DFT results

DFT-PBE run on tetragonal Ca₂GeN₄Ti [I-4, No. 82], -3% biaxial strain in the (001) plane finished: electron effective mass = 0.86 m_e
DFT (LDA) run on cubic AsZr [Fm-3m, No. 225] (remark: without LO-TO splitting) finished: highest Γ-point phonon frequency = 247 cm^-1
DFT-PBE run on trigonal HgS [P3₁21, No. 152] finished: mean atomic volume = 22 Å^3/atom; vs experiment: volume = 23.55 Å³/atom (diffraction)
DFT-PBE run on hexagonal CoFe₂Sn₃V₃ [P-62c, No. 190] finished: maximum atom-resolved spin moment = 1.690 μB
LAK run on rhombohedral AlAuClSb [R3m, No. 160], at 1.5 GPa finished: density of states N(E) averaged over approximately EF ± 0.2 eV = 0.310 states/eV per atom, average electron speed at the Fermi level = 7.043 10⁵ m/s
SCAN run on orthorhombic AuSn₂ [Pbca, No. 61] finished: density of states N(E) averaged over approximately EF ± 0.4 eV = 0.355 states/eV per atom
DFT-PBEsol run on rhombohedral Cd₄S₅Sr [R-3m, No. 166] (remark: doubtful) finished: direction-averaged hole mass mh (harmonic mean) = 0.544 m_e
rSCAN run on tetragonal BaO₆Sc₂Zr [P4/mmm, No. 123] finished: enthalpy of formation = -3.2 eV per atom
PET-OMAD-S+D3(BJ) (machine-learned potential) run on hexagonal Be₂ClN₂Y [P-6m2, No. 187] finished: mean atomic volume = 11 Å^3/atom
DFT-PBEsol run on Si2C3 [I-4m2], +1.2% uniaxial strain along [001] finished: direction-averaged hole mass mh (harmonic mean) = 0.550 m_e, E_strain = 1.717 meV atom⁻¹, uniaxial normal stress (compression negative) = 5.134 GPa
DFT-PBEsol run on orthorhombic O₆Si₂Sn [C222, No. 21], +4.5% biaxial strain in the (001) plane finished: mean atomic volume = 17 Å^3/atom
DFT (LDA) run on rhombohedral HgMgS₂ [R3m, No. 160] finished: enthalpy of formation = -0.9 eV per atom
DFT-PBE run on alpha-Pt₂Si, at 5 GPa finished: volume change = -2.259 %
DFT-PBEsol run on orthorhombic BaO₃Si [Amm2, No. 38], +1% biaxial strain in the (001) plane finished: longest O bond length in the first coordination shell = 1.771 angstrom, strain perpendicular to the (001) plane = -0.629 %
DFT (LDA) run on trigonal Bi₂Pt₂Te₅ [P-3m1, No. 164] finished: computed E_gap = 0.0 eV
PET-OMat-S (machine-learned potential) run on zinc-blende InP, -2.25% uniaxial strain along [110] (remark: without LO-TO splitting) finished: highest Γ-point phonon frequency = 290 cm^-1; vs experiment: unstrained InP (zinc blende (B3), F-43m): highest zone-centre phonon = 306.9 cm⁻¹ (confocal micro-Raman)
DFT-PBE run on trigonal C₉Si₃Sn₄ [P3m1, No. 156], at 8 GPa finished: density of states N(E) averaged over approximately EF ± 0.4 eV = 0.172 states/eV per atom
DFT-PBEsol run on MnGe [P213] finished: mean atomic volume = 13 Å^3/atom
HSE06@PBE run on triclinic GeSe₁₂Si₂Sn₃ [P1, No. 1] finished: computed E_gap = 1.8 eV
MACE-MPA-0+D3(BJ) (machine-learned potential) run on I-AuBr, +1.5% biaxial strain in the (001) plane finished: E_strain = 0.861 meV atom⁻¹, mean biaxial stress (tension positive) = 0.317 GPa
DFT-HSE06 run on tetragonal Ba₂O₉SrTi₃ [P4/mmm, No. 123], -0.5% uniaxial strain along [001] finished: computed minimum direct band gap = 3.330 eV
DFT-PBE run on CuAu-ordered AsGa₂P, -0.5% biaxial strain in the (001) plane (remark: without LO-TO splitting) finished: highest Γ-point phonon frequency = 334 cm^-1
DFT-PBE run on parkerite-type Bi₂Pd₃Se₂, +1% biaxial strain in the (100) plane finished: density of states N(E) averaged over approximately EF ± 0.4 eV = 0.348 states/eV per atom, E_strain = 0.685 meV atom⁻¹, mean biaxial stress (tension positive) = 0.637 GPa
DFT-PBE run on triclinic Li₂NiO₈W₂ [P-1, No. 2] finished: maximum atom-resolved spin moment = 1.569 μB; vs experiment: ordered moment = 1.8 μB (for Ni, at 1.5 K, by neutron diffraction, on a powder)
DFT-PBE run on tetragonal AuLa₂Mn₃Si₄ [P-4m2, No. 115] finished: net magnetization = 0.6 μ_B/atom
PW91 run on NbN [Fm-3m] (remark: doubtful: it includes the strain energy of another functional's geometry) finished: energy relative to wurtzite = -198.2 meV atom⁻¹
DFT-HSE06 run on InS, 2D sheet finished: computed E_gap = 2.9 eV
RPBE+D3 run on monoclinic GeO₄Si [P2₁, No. 4] finished: electron effective mass = 0.63 m_e
DFT-PBE run on tetragonal F₄MgZn [P-42₁m, No. 113], +2% biaxial strain in the (001) plane finished: mean atomic volume = 12 Å^3/atom
rVV10 run on hexagonal BiITe [P6₃mc, No. 186] (remark: without LO-TO splitting) finished: highest Γ-point phonon frequency = 147 cm^-1; vs experiment: BiITe (trigonal layered ambient-pressure phase, P3m1): highest zone-centre phonon = 150 cm⁻¹ (single crystal, polarised Raman spectroscopy)
DFT-r2SCAN run on monoclinic Mo₃N₄W [C2/m, No. 12], +6.75% shear strain between [100] and [010] finished: avg. NN distance rNN = 2.116 angstrom, d_min(Mo–first shell) = 2.116 angstrom, longest Mo bond length in the first coordination shell = 2.275 angstrom
MACE-MPA-0 (machine-learned potential) run on tetragonal SSe₂Zn₃ [I-4m2, No. 119], -3% uniaxial strain along [001] finished: mean atomic volume = 22 Å^3/atom